First-principles data

When Zn2CaN2 (P-3m1) is measured, the band gap is 1.92 eV (trigonal, isostructural to CaMg2N2, ceramic, 300 K, photoluminescence). Zn2CaN2 (P-3m1) (at the r2SCAN geometry) was studied in G0W0 and the Wannier-Mott model, for the lowest exciton, which may be dark or indirect (remark: with the binding by the Wannier–Mott model), where its theoretical optical gap equals 1.90 eV.
Within HSEsol, MnPS3 (C2/m) is found to have a mean atomic volume of 21.0 Å3/atom.
Experimentally, NbAlSr2O6 (Fm-3m) has a = 7.779 Å (295 K, X-ray powder diffraction). double perovskite NbAlSr2O6 was studied in BLYP, where its unit-cell edge length a equals 7.918 angstrom.
Within optB88-vdW, EuMnO3 (Pnma) is found to have a magnetic moment per atom of 0.63 μB/atom.